GaPbTe [No. 166], biaxial ε∥ = -1%, (0001) plane by r²SCAN+rVV10 => volume 31.5 Å³/atom
Sc2GaAlO6 [No. 8], under uniaxial strain of -1% in the [010] direction by MACE-MPA-0 (machine-learned potential) => volume 11.3 Å³/atom
chromium niobate (CrNbO4) [No. 119] by GGA-PBEsol => volume 11.8 Å³/atom
Pd2SiO4 [No. 227] by PET-OMat-S (machine-learned potential) => volume 11.5 Å³/atom
AuSn3 [No. 221] by GGA-PBEsol => volume 23.9 Å³/atom
cubic perovskite barium titanium oxide by GGA-PBEsol => volume 12.6 Å³/atom; vs lab value: volume 12.86 Å³/atom (diffraction)
Hg8STe7 [No. 47] by GGA-PBEsol => volume 26.4 Å³/atom
Ag3BO3 [R-3c] by GGA-PBE => volume 14.4 Å³/atom; vs lab value: volume 13.59 Å³/atom (diffraction)